Calculated properties

According to PET-OMat-S (machine-learned potential), Pt₂Ni₂GeSi₃ [#6] has a G_VRH of 62.11 GPa and a Hill Young's modulus E_H of 164.7 GPa.
At the PET-MAD-S 1.6+D3(BJ) (machine-learned potential) level, BaPbF₄ [#129] shows a G_VRH of 16.23 GPa, a Hill Young's modulus E_H of 41.34 GPa, an elastic stiffness constant C11 of 102.7 GPa, an elastic stiffness constant C12 of 0.80 GPa, an elastic stiffness constant C13 of 23.87 GPa and an elastic stiffness constant C33 of 24.52 GPa.
According to PET-OMat-S (machine-learned potential), Be₃MgS₃Se [#160] has a G_VRH of 39.29 GPa, a Hill Young's modulus E_H of 99.95 GPa, an elastic stiffness constant C11 of 133.5 GPa, an elastic stiffness constant C12 of 38.85 GPa, an elastic stiffness constant C13 of 35.14 GPa and an elastic stiffness constant C33 of 176.1 GPa.
At the MACE-MPA-0 (machine-learned potential) level, NbAg [#65] (lattice fixed to that of MoAg) shows a G_VRH of 40.44 GPa and a Hill Young's modulus E_H of 114.2 GPa.
At the MACE-MPA-0 (machine-learned potential) level, MgCuO₂ [#38] shows a G_VRH of 43.21 GPa, a Hill Young's modulus E_H of 114.1 GPa and a highest zone-center phonon frequency of the computed cell of 534.9 cm^-1.
At the PBEsol level, ScN [#186] (lattice fixed to that of InN) shows a G_VRH of 51.87 GPa, a Hill Young's modulus E_H of 132.8 GPa, an elastic stiffness constant C11 of 183.4 GPa, an elastic stiffness constant C12 of 78.42 GPa and an elastic stiffness constant C13 of 67.75 GPa.
According to AM05, ScSb [#194] has a G_VRH of 11.18 GPa, a Hill Young's modulus E_H of 31.29 GPa and a Poisson's ratio ν_H in the Hill approximation of 0.399.
According to SevenNet-l3i5 (machine-learned potential), NaO3 [I4/mcm] has a G_VRH of 11.40 GPa, a Hill Young's modulus E_H of 30.63 GPa, an elastic stiffness constant C11 of 68.61 GPa, an elastic stiffness constant C12 of 31.76 GPa, an elastic stiffness constant C13 of 9.48 GPa and an elastic stiffness constant C33 of 59.53 GPa.
According to PET-MAD-S 1.6 (machine-learned potential), Ga₃YN₄ [#215] (lattice fixed to that of Ga₃InN₄) has a G_VRH of 61.82 GPa, a Hill Young's modulus E_H of 167.6 GPa, an elastic stiffness constant C11 of 244.9 GPa, an elastic stiffness constant C12 of 166.6 GPa, an elastic stiffness constant C44 of 83.98 GPa and a Poisson's ratio ν_H in the Hill approximation of 0.355.
At the MACE-MPA-0 (machine-learned potential) level, CdHgSeTe [I-4m2] shows a G_VRH of 13.19 GPa, a Hill Young's modulus E_H of 35.28 GPa, an elastic stiffness constant C11 of 59.04 GPa, an elastic stiffness constant C12 of 19.12 GPa, an elastic stiffness constant C13 of 31.24 GPa and an elastic stiffness constant C33 of 44.77 GPa.
At the PET-OMAD-S+D3(BJ) (machine-learned potential) level, BeSbSe3 [R-3] shows a G_VRH of 17.29 GPa, a Hill Young's modulus E_H of 45.83 GPa, an elastic stiffness constant C11 of 104.4 GPa, an elastic stiffness constant C12 of 44.93 GPa, an elastic stiffness constant C13 of 26.62 GPa and an elastic stiffness constant C33 of 41.08 GPa.
At the PET-OMat-S (machine-learned potential) level, In3P2Sb [P3m1] shows a G_VRH of 23.43 GPa, a Hill Young's modulus E_H of 60.09 GPa, an elastic stiffness constant C11 of 74.96 GPa, an elastic stiffness constant C12 of 30.03 GPa, an elastic stiffness constant C13 of 28.18 GPa and an elastic stiffness constant C33 of 92.31 GPa.
According to MACE-MPA-0 (machine-learned potential), In₂GaAs₃ [#156] has a G_VRH of 22.09 GPa, a Hill Young's modulus E_H of 58.14 GPa, an elastic stiffness constant C11 of 87.86 GPa, an elastic stiffness constant C12 of 37.03 GPa, an elastic stiffness constant C13 of 31.23 GPa and an elastic stiffness constant C33 of 100.1 GPa.
According to PBE, cubic Li₃Sb (lattice fixed to that of Li₃Bi) has a G_VRH of 20.62 GPa, a Hill Young's modulus E_H of 48.18 GPa, an elastic stiffness constant C11 of 34.51 GPa, an elastic stiffness constant C12 of 19.08 GPa and an elastic stiffness constant C44 of 38.81 GPa.
At the PET-OMat-S (machine-learned potential) level, Cs₂MgAsI [#46] shows a G_VRH of 3.59 GPa and a Hill Young's modulus E_H of 9.03 GPa.
According to PET-OMat-S (machine-learned potential), Ti3VO6 [Pm] (remark: doubtful: it relaxed to a cell whose proportions differ from the given one's by over 8%) has a G_VRH of 48.78 GPa and a Hill Young's modulus E_H of 126.8 GPa.
According to MACE-MPA-0 (machine-learned potential), Ti₂NbCo₈Cu [#25] has a G_VRH of 72.70 GPa, a Hill Young's modulus E_H of 194.5 GPa, a Poisson's ratio ν_H in the Hill approximation of 0.338, a longitudinal wave velocity of the polycrystalline aggregate of 6.059 km/s, a transverse wave speed c_T in a polycrystalline solid of 2.997 km/s and a Debye temperature (elastic) of 433.1 K.
According to rigid-ion Morse (force field), SnO₂ [#155] has a G_VRH of 7.37 GPa, a Hill Young's modulus E_H of 20.44 GPa, an elastic stiffness constant C11 of 29.91 GPa, an elastic stiffness constant C12 of 19.68 GPa, an elastic stiffness constant C13 of 44.33 GPa and an elastic stiffness constant C33 of 112.6 GPa. Measurements on SnO2 (P42/mnm) find a shear modulus of 101.7 GPa and a Young's modulus of 263 GPa (298 K).
According to PET-OMat-S (machine-learned potential), Y₃Sc₃GaN₇ [#160] has a G_VRH of 92.48 GPa, a Hill Young's modulus E_H of 235.2 GPa, an elastic stiffness constant C11 of 319.6 GPa, an elastic stiffness constant C12 of 114.8 GPa, an elastic stiffness constant C13 of 81.24 GPa and an elastic stiffness constant C33 of 350.7 GPa.
At the PBEsol level, InSc₂AlN₄ [#115] shows a G_VRH of 47.93 GPa, a Hill Young's modulus E_H of 130.3 GPa, an elastic stiffness constant C11 of 253.2 GPa, an elastic stiffness constant C12 of 83.11 GPa and an elastic stiffness constant C13 of 137.3 GPa.
At the PET-OMat-S (machine-learned potential) level, Cu₆P₃As [#166] shows a G_VRH of 23.37 GPa, a Hill Young's modulus E_H of 64.85 GPa, an elastic stiffness constant C11 of 136.7 GPa, an elastic stiffness constant C12 of 89.72 GPa, an elastic stiffness constant C13 of 72.18 GPa and an elastic stiffness constant C33 of 127.7 GPa.
According to Stillinger-Weber (force field), Cd₂SeTe [#3] has a G_VRH of 16.55 GPa and a Hill Young's modulus E_H of 45.15 GPa.
According to PET-OMat-S+D3(BJ) (machine-learned potential), GaP [#166] has a G_VRH of 48.14 GPa, a Hill Young's modulus E_H of 118.8 GPa, an elastic stiffness constant C11 of 142.6 GPa, an elastic stiffness constant C12 of 41.95 GPa, an elastic stiffness constant C13 of 30.61 GPa and an elastic stiffness constant C33 of 178.9 GPa. In the lab, GaP (F-43m) shows a shear modulus of 55.3 GPa (isotropic average of measured elastic constants) and a Young's modulus of 142 GPa.
At the PBE level, In3PSb2 [I-4m2] (remark: doubtful) shows a G_VRH of 21.59 GPa, a Hill Young's modulus E_H of 55.41 GPa, an elastic stiffness constant C11 of 75.57 GPa, an elastic stiffness constant C12 of 20.09 GPa, an elastic stiffness constant C13 of 32.44 GPa and an elastic stiffness constant C33 of 62.61 GPa.